Task: estimate the hybrid DFT (HSE06) result for LuAgP2 in P4/nmm.
Answer: calculated electronic band gap 0.00 eV

Q: What does r²SCAN+rVV10 give for SnSi4C in P3m1?
A: The DOS within ~0.4 eV of E_F is 0.194 states/eV per atom.

Q: What does DFT (r2SCAN) give for NaBaCdSb in P-43m?
A: The ρ_calc is 4.898 g/cc, the nearest-neighbor distance averaged over all atoms is 3.420 Å and the unit-cell parameter a is 8.118 Å.

Task: estimate the HSEsol result for Pb2Sn2HgS5 in Cm.
Answer: calculated electronic band gap 0.96 eV

Q: What does mBEEF give for WCu7 in Fm-3m (on the lattice of WRh7) (remark: doubtful)?
A: The DOS within ~0.2 eV of E_F is 0.416 states/eV per atom and the maximum site-projected spin moment is 1.713 μ_B.

Q: What does DFT (r2SCAN) give for PtP in R-3m (-1.5% biaxial strain in the (0001) plane)?
A: The out-of-plane strain normal to (0001) is 2.113 %.

Task: estimate the hybrid DFT (HSE06) result for Cd2Zn3S2Te3 in R3m (-1% biaxial strain in the (0001) plane).
Answer: atomic volume 27.2 A^3/atom

Q: What does DFT-PBEsol give for La2PdPtAu2Al4 in Amm2 (remark: doubtful)?
A: The DOS within ~0.2 eV of E_F is 0.593 states/eV per atom.

Q: What does DFT-PBEsol give for Hf2TiIrO8 in C2/m (-1.5% biaxial strain in the (001) plane)?
A: The magnetic moment is 0.08 Bohr magnetons per atom.

Task: estimate the DFT (r2SCAN) result for TaMo4 in C2/m.
Answer: ρ_calc 11.65 g/cc, nearest-neighbor distance averaged over all atoms 2.725 Å, unit-cell parameter a 13.08 Å, lattice parameter b 4.485 Å, c lattice constant 2.770 Å and angle β between the conventional lattice vectors a and c 98.00 degrees

Q: What does r²SCAN+D3(BJ) give for C10H5ClO3 in P-1?
A: The calculated E_g (direct) is 2.648 eV.

Task: estimate the DFT (r2SCAN) result for Ni2CuIn2 in P-3m1 (+3% biaxial strain in the (0001) plane).
Answer: unit-cell parameter a 4.274 Å, c lattice constant 5.198 Å, ρ_calc 8.292 g/cc, nearest-neighbor distance averaged over all atoms 2.523 Å, minimum first-shell coordination distance d_min of Cu 2.581 Å and largest Cu–ligand distance in the first coordination shell 2.581 Å

Q: What does DFT (r2SCAN) give for hcp Ru in P63/mmc?
A: The unit-cell parameter a is 2.709 Å, the c lattice constant is 4.264 Å, the ρ_calc is 12.39 g/cc and the nearest-neighbor distance averaged over all atoms is 2.644 Å.
Experimentally, Ru (P63/mmc) has a = 2.704, c = 4.281 Å (293 K) and a density of 12.1 g/cm³ (hexagonal, 293 K).

Q: What does DFT-PBEsol give for FeRh2Ga3 in P4/mmm?
A: The compression modulus is 211 GPa.

Q: What does OFR2 give for BaZrSn2O6 in P4mm?
A: The E_form is -2.39 eV per atom.

Q: What does rVV10 give for C18H8B2N4O4 in P-1 (at 2 GPa)?
A: The atomic volume is 10.0 A^3/atom.
In the lab, C18H8B2N4O4 (P-1) at ambient pressure shows a volume of 11.64 Å³/atom (173 K, diffraction).